| Formula | Symmetry | System | Functional | Remark | Valence band maximum below the vacuum level [eV] | experiment |
|---|---|---|---|---|---|---|
| In2S3 | R-3c | (0001) surface, ending in In over 3 S, from the bulk band edges | HSE06 hybrid DFT | - | 7.24 | - |
| Sb$_{2}$Se$_{3}$ (antimony(III) selenide) | R$\bar{3}$c | (01$\bar{1}$2) facet, top layer Se, then Sb, from the bulk band edges | r2SCAN+rVV10 | - | 4.48 | Sb2Se3 (orthorhombic, Pbnm setting, Pnma): ionisation energy 5.13 eV ((100) face, XPS valence band edge and secondary electron cut-off) |
| BaVO$_{2}$(SeO$_{3}$)F | Pbca | (100) facet, top layer O (out of BaO), then Se, O, 2 O, Ba (out of BaO), F, V, O, O, V, F and BaO, from the bulk band edges | r2SCAN meta-GGA | - | 7.20 | - |
| Rb2UO2Cl4·2H2O | P-1 | (010) surface, ending in Cl over H, from the bulk band edges | r2SCAN meta-GGA | - | 7.34 | - |
| TlH$_{2}$PO$_{4}$ (thallous dihydrogen phosphate) | P2$_{1}$/c | (001) facet, top layer O, then H, O and Tl, from the bulk band edges | r2SCAN meta-GGA | - | 7.50 | - |
| AgAlTeS | I2$_{1}$2$_{1}$2$_{1}$ | (011) facet, top layer S, then Al, from the bulk band edges | HSE06 hybrid DFT | - | 6.12 | - |
| CsRb$_{2}$SiF$_{7}$ | P4/mbm | (210) facet, top layer CsF (out of CsSiF), then 2 F, Rb, F, Rb, Si (out of CsSiF), F and F, from the bulk band edges | HSE06 hybrid DFT | - | 6.78 | - |
| chalcopyrite CuGaS2 | I-42d | (101) surface, ending in Cu over S and Cu, from the bulk band edges | HSE06 hybrid DFT | - | 5.85 | - |
| RuPS | P21/c | (010) surface, ending in PS over 2 Ru, from the bulk band edges | r2SCAN meta-GGA | - | 5.36 | - |
| Sr$_{2}$Fe$_{2}$OSe$_{2}$F$_{2}$ | I4/mmm | (101) facet, top layer Sr, then F, from the bulk band edges | HSE06 hybrid DFT | - | 3.96 | - |
| lanthanum titanium vanadium oxide La$_{2}$TiVO$_{6}$ | P2$_{1}$/c | (10$\bar{1}$) facet, top layer O, then O and O, from the bulk band edges | r2SCAN+U | - | 3.22 | - |
| antiperovskite Ca3SnO | Pm-3m | (110) surface, ending in half a plane of Ca over CaSnO, from the bulk band edges | HSE06 hybrid DFT | The ionisation energy lies outside the usual range, so it may be wrong | 1.83 | - |